Computed values

1. ZrNiCu (space group #189): SevenNet-0 (machine-learned potential) (remark: doubtful: it relaxed to a cell whose proportions differ from the given one's by over 8%) elastic constant C44 41.07 GPa, Poisson's ratio (Hill average) 0.412, longitudinal speed of sound in a polycrystal 4.819 km/s, transverse speed of sound in a polycrystal 1.861 km/s, elastic Debye temperature 254.2 K
2. MgScYO4 (space group #39), under 6 GPa pressure: SevenNet-0 (machine-learned potential) volume 11.7 Å³/atom
3. CuAlC2O6 (space group #148), (0001) biaxial strain, ε = +0.75%: DFT-PBEsol theoretical band gap 1.41 eV
4. Sc4Al3N7 (space group Immm), +1.2% biaxial strain in the (001) plane: MACE-MPA-0 (machine-learned potential) energy relative to the unstrained cell 4.477 meV/atom, mean in-plane stress, positive in tension 5.700 GPa
5. SrZr3O6 (space group P4/mmm): MACE-MPA-0 (machine-learned potential) energy of formation -2.84 eV/atom
6. litharge (lead(II) oxide), (001) biaxial strain, ε = +0.75%: DFT (LDA) mean electron mass 0.28 m_e
7. Ca2In2O5 (space group Ima2), -1% biaxial strain in the (001) plane: DFT-PBE theoretical smallest direct gap 1.083 eV
8. W3ReS8 (space group #187): GFN1-xTB (tight binding) (remark: doubtful: it relaxed to a cell whose proportions differ from the given one's by over 8%) volume 17.2 Å³/atom
9. Li3Ga (space group #225): DFT-PBE volume 16.2 Å³/atom
10. TiAl2 (space group #65), -2% strain applied along the [010] axis: EAM (force field) volume 16.5 Å³/atom; vs experiment: unstrained TiAl2 (Cmmm): volume 16.09 Å³/atom (diffraction)
11. Li2F (space group #164): DFT-PBEsol density of states within about 0.2 eV of the Fermi level 0.137 states/eV per atom
12. HfSnSi2O8 (space group #119), (001) biaxial strain, ε = -1%: PBE0@PBE theoretical smallest direct gap 5.663 eV
13. Y4Pd4AlBi (space group #83): MACE-MPA-0 (machine-learned potential) bulk modulus 76 GPa
14. Y6ScInN8 (space group C2/m), +3% uniaxial strain along [100]: SevenNet-0 (machine-learned potential) energy relative to the unstrained cell 9.420 meV/atom, uniaxial stress, positive in tension 7.222 GPa
15. HfPtS4 (space group #156): LDA+SOC hole mass (harmonic mean over directions) 1.149 m_e
16. Hf2TiVO8 (space group C2/m): DFT-PBEsol largest spin moment on one atom 0.964 μB
17. Li6PbO5 (space group I4mm): MACE-MPA-0 (machine-learned potential) volume 10.4 Å³/atom
18. In3I2Br (space group #187): DFT-PBEsol (remark: doubtful: it includes the strain energy of another functional's geometry) energy of formation -0.55 eV/atom
19. Cd3SSeTe (space group #156), (11-20) biaxial strain, ε = -2%: DFT-PBEsol lattice constant a 4.295 Å, lattice constant c 10.45 Å, density 5.616 g/cm³, mean distance to the nearest neighbour 2.590 Å, shortest distance from Se to its first shell of neighbours 2.601 Å, longest distance from Se to its first shell of neighbours 2.637 Å
20. La3YO6 (space group #6): HSE06@PBE theoretical band gap 5.58 eV
21. InAlP2 (space group #156): DFT-PBEsol theoretical smallest direct gap 1.539 eV; vs experiment: Al0.5In0.5P (alloy, F-43m): smallest direct gap 2.69 eV (film, 5 K)
22. Ag3Pb3AuSb (space group Pmm2): DFT-PBEsol density of states within about 0.2 eV of the Fermi level 0.362 states/eV per atom
23. ScCu3In2O6 (space group #12), +1.5% strain applied along the [010] axis: DFT-PBEsol volume 13.5 Å³/atom
24. SnS (space group Pnma), -2.4% biaxial strain in the (010) plane: GW (G0W0 from PBE) theoretical band gap 0.86 eV; vs experiment: unstrained SnS (herzenbergite, Pnma): band gap 1.1 eV (indirect)
25. CdSeMoO6, sheet, under an in-plane biaxial strain of +3%: DFT-r2SCAN electron affinity 5.27 eV
26. In4S3Se3 (space group #155), (10-10) biaxial strain, ε = -1.2%: r²SCANh theoretical smallest direct gap 0.578 eV
27. alpha-GeTe (space group R3m), -0.8% biaxial strain in the (0001) plane: DFT-PBE (remark: without LO-TO splitting) top optical phonon 141 cm-1; vs experiment: unstrained GeTe (rhombohedral ferroelectric, R3m): highest zone-centre phonon 127 cm⁻¹ (Raman scattering)
28. K2OsMoO6 (space group #123): DFT-HSE06 theoretical band gap 0.00 eV
29. Al3As2Sb (space group P3m1): DFT (LDA) bulk modulus 67 GPa
30. cubic perovskite lead titanate, initialized in Pm-3m symmetry: DFT-PBE (remark: doubtful: it includes the strain energy of another functional's geometry) energy of formation -2.25 eV/atom; vs experiment: PbTiO3 (P4mm): formation enthalpy -1194 kJ/mol (298 K, Kubaschewski's thermochemical tables)
31. tetragonal Ba122 (space group #139), (001) biaxial strain, ε = +1%: DFT-PBEsol lattice constant a 3.948 Å, lattice constant c 12.17 Å, density 6.983 g/cm³, mean distance to the nearest neighbour 2.509 Å, shortest distance from As to its first shell of neighbours 2.296 Å, longest distance from As to its first shell of neighbours 2.296 Å; vs experiment: unstrained BaFe2As2 (tetragonal ThCr2Si2-type, I4/mmm): a = 3.962, c = 13.017 Å (powder, 297 K, X-ray diffraction)
32. Ga6PAs5 (space group P3m1), -2.4% biaxial strain in the (10-10) plane: DFT-r2SCAN volume 21.5 Å³/atom